Calculations on tetragonal HgInGaTe₄ [I-4] with PET-OMAD-S (machine-learned potential) yield a frequency of the lowest Γ-point optical mode (negative values denote imaginary frequencies) of 39.43 cm⁻¹.
With PBE, we obtain for tetragonal calcium titanate (CaTiO₃) [P4mm] (on the lattice of PbTiO3) a frequency of the lowest Γ-point optical mode (negative values denote imaginary frequencies) of 105.1 cm⁻¹, an average high-frequency dielectric constant of 4.459, a mean long-wavelength refractive index of 2.112 and a refractive index difference n_e − n_o of -0.168. In the lab, unstrained CaTiO3 (Pnma) shows an electronic permittivity of 5.7 (single crystal, infrared reflectivity fit). In the lab, unstrained CaTiO3 (perovskite, Pnma) shows a refractive index of 2.34 (mean index). In the lab, unstrained CaTiO3 (perovskite, orthorhombic, Pnma) shows a size of the birefringence of 0.002 (single crystal, at 589 nm).
Calculations on trigonal Sn₅Ge₇ [P3] with GFN1-xTB (tight binding) yield a frequency of the lowest Γ-point optical mode (negative values denote imaginary frequencies) of 29.52 cm⁻¹.
With GFN1-xTB (tight binding), we obtain for wurtzite GaP [P63mc] a frequency of the lowest Γ-point optical mode (negative values denote imaginary frequencies) of 71.24 cm⁻¹.
With MACE-MPA-0 (machine-learned potential), we obtain for monoclinic TiVO₄ [P2₁/m] a frequency of the lowest Γ-point optical mode (negative values denote imaginary frequencies) of 34.27 cm⁻¹.
With LDA, we obtain for tetragonal In₂AlP₂Sb [I-4m2] (+1.5% biaxial strain in the (001) plane) a frequency of the lowest Γ-point optical mode (negative values denote imaginary frequencies) of 45.55 cm⁻¹.
With SevenNet-l3i5 (machine-learned potential), we obtain for hexagonal PtPdSi [P-62m] (-1.5% biaxial strain in the (0001) plane) a frequency of the lowest Γ-point optical mode (negative values denote imaginary frequencies) of 38.33 cm⁻¹.
With PBE+D3(BJ), we obtain for hexagonal tungsten disulfide (WS₂) [P6₃/mmc] (+2.4% biaxial strain in the (0001) plane) a frequency of the lowest Γ-point optical mode (negative values denote imaginary frequencies) of 28.36 cm⁻¹ and an average high-frequency dielectric constant of 11.94. When unstrained WS2 (3R, R3m) is measured, the electronic permittivity is 19 (in the basal plane, 298 K, derived from reflectance at 0.83 um).
With PBEsol, we obtain for α-gallium oxide [R-3c] (+2.4% biaxial strain in the (0001) plane, other dimensions held) a frequency of the lowest Γ-point optical mode (negative values denote imaginary frequencies) of 138.4 cm⁻¹, an average high-frequency dielectric constant of 4.680, a mean long-wavelength refractive index of 2.163 and a refractive index difference n_e − n_o of -0.046. When Ga2O3 (R-3c) is measured, the refractive index is 2.01 (film, 269 nm, at 633 nm, spectroscopic ellipsometry). When unstrained Ga2O3 (α, corundum, R-3c) is measured, the electronic permittivity is 3.69.
Calculations on orthorhombic GeSi₃O₈ [Pmmm] with SevenNet-l3i5 (machine-learned potential) yield a frequency of the lowest Γ-point optical mode (negative values denote imaginary frequencies) of 191.4 cm⁻¹.
With PBEsol, we obtain for GaAlP2 [P-4m2] (+3% uniaxial strain along [100], other dimensions held) a frequency of the lowest Γ-point optical mode (negative values denote imaginary frequencies) of 120.9 cm⁻¹ and an average high-frequency dielectric constant of 9.629.
With MACE-MPA-0+D3(BJ) (machine-learned potential), we obtain for orthorhombic Al₄HfTiO₁₀ [Amm2] a frequency of the lowest Γ-point optical mode (negative values denote imaginary frequencies) of 125.4 cm⁻¹.
With PBEsol, we obtain for Sn2SSe [R-3m] a frequency of the lowest Γ-point optical mode (negative values denote imaginary frequencies) of 36.52 cm⁻¹.
With r2SCAN, we obtain for fluorite-type cobalt disilicide [Fm-3m] (-0.5% biaxial strain in the (111) plane) a frequency of the lowest Γ-point optical mode (negative values denote imaginary frequencies) of 341.3 cm⁻¹.
With PET-MAD-S 1.6 (machine-learned potential), we obtain for orthorhombic SbGa₂P₂As [Imm2] a frequency of the lowest Γ-point optical mode (negative values denote imaginary frequencies) of 15.59 cm⁻¹.
With MACE-MPA-0+D3(BJ) (machine-learned potential), we obtain for orthorhombic Ba₃ZrHf₂O₉ [Cmmm] a frequency of the lowest Γ-point optical mode (negative values denote imaginary frequencies) of 80.47 cm⁻¹.
With PET-OMat-S (machine-learned potential), we obtain for Cd2SeTe [P3m1] (+0.8% biaxial strain in the (0001) plane) a frequency of the lowest Γ-point optical mode (negative values denote imaginary frequencies) of 33.00 cm⁻¹.
Calculations on trigonal MgZnSe₂ [P3m1] (+2.25% uniaxial strain along [0001]) with PBEsol yield a frequency of the lowest Γ-point optical mode (negative values denote imaginary frequencies) of 51.24 cm⁻¹ and an average high-frequency dielectric constant of 6.001.
With PET-MAD-S 1.6 (machine-learned potential), we obtain for hexagonal-diamond Ge [P63/mmc] (+2.4% shear strain between [11-20] and [0001]) a frequency of the lowest Γ-point optical mode (negative values denote imaginary frequencies) of 61.57 cm⁻¹.
Calculations on a sheet of HfZrSe₄ (+1% uniaxial strain along a shortest lattice vector) with PET-MAD-S 1.6 (machine-learned potential) yield a frequency of the lowest Γ-point optical mode (negative values denote imaginary frequencies) of 55.88 cm⁻¹.
Calculations on fluorite-type lutetium dihydride [Fm-3m] (+1% biaxial strain in the (111) plane) with PBE yield a frequency of the lowest Γ-point optical mode (negative values denote imaginary frequencies) of 923.5 cm⁻¹.
Calculations on rhombohedral InAlSe₃ [R32] with MACE-MPA-0 (machine-learned potential) yield a frequency of the lowest Γ-point optical mode (negative values denote imaginary frequencies) of 47.34 cm⁻¹.
With PBEsol, we obtain for cubic potassium hexachlorotellurate a frequency of the lowest Γ-point optical mode (negative values denote imaginary frequencies) of -49.09 cm⁻¹.
Calculations on tetragonal WMoO₆ [P4mm] (at 6 GPa) with PET-MAD-S 1.6 (machine-learned potential) yield a frequency of the lowest Γ-point optical mode (negative values denote imaginary frequencies) of -167.5 cm⁻¹.